formula  space group  method  volume [A^3/atom]  lab value
rubidium molybdate  Pnma, no. 62  PBEsol  20.4  Rb2MoO4 (C2/m): volume 20.24 Å³/atom (diffraction)
FeCo3Pt2  P4/mmm, no. 123  r2SCAN  12.7  -
cubic Laves phase LaRh2  -  r2SCAN  18.6  volume 18.63 Å³/atom (diffraction)
MnAl7Nb8O31F  P1, no. 1  r2SCAN  12.0  -
NaSr3SiS3  I-43m, no. 217  r2SCAN  26.9  -
Sc6Ni15Si7  R-3m, no. 166  r2SCAN  13.0  -
CuSc5O8  F-43m  HSE06  12.3  -
Sr2InN  Cmcm  r2SCAN  26.1  -
Ba2RhH6  I4/mmm, no. 139  r2SCAN  14.4  -
Hf6Zr3N  Cmc21, no. 36  r2SCAN  20.8  -
CaRhPd6  P63/mmc, no. 194  r2SCAN  15.7  -
Bi2TeO6  Aea2  HSE06  13.5  -
Zr3Al  P63/mmc  r2SCAN  21.1  Zr3Al (Pm-3m): volume 21.18 Å³/atom (diffraction)
Cs3BS3  P21/c, no. 14  r2SCAN  35.5  volume 33.02 Å³/atom (diffraction)
RhTe2  Pa-3  r2SCAN  22.9  volume 22.27 Å³/atom (diffraction)
Rb2Ni9In7  P-3m1, no. 164  r²SCAN+rVV10  19.3  -
RbHfAsSe  P21/m, no. 11  r²SCANh  27.2  -
ThUO4  P4/mmm, no. 123  r2SCAN  14.2  -
Sr24As28Te27  Pm, no. 6  r²SCAN+rVV10  32.3  -
TaSeS  C2, no. 5  r²SCAN+rVV10  21.7  -
TlAg8Cu8Al15S32  P-4, no. 81  r²SCANh  19.9  -
stannite Cu2ZnSiTe4  -  r2SCAN  26.6  -
Rb2GeW3O12  P4332, no. 212  r2SCAN  14.4  -
Ag2Au4In3Ga3O12  C2/m, no. 12  HSE06  13.4  -
YAl15N16  Pmm2, no. 25  r2SCAN  10.8  -
Ta2FeGe6  Immm, no. 71  r2SCAN  15.5  -
cesium monosilicide  I41/acd, no. 142  r²SCAN+rVV10  36.5  CsSi (P-43n): volume 38.53 Å³/atom (293 K, diffraction)
Sr4O3(O2)  P4/mmm, no. 123  r2SCAN  16.4  -
Mg5InAl9Te20  I-4  r²SCAN+rVV10  32.4  -
alamosite (lead metasilicate)  -  r²SCAN+rVV10  14.6  volume 14.93 Å³/atom (diffraction)
TeO3  Im-3  r²SCAN+rVV10  11.9  TeO3 (R-3c): volume 11.35 Å³/atom (diffraction)
Ca9Si4O16(O2)  P21/c, no. 14  HSE06  14.3  -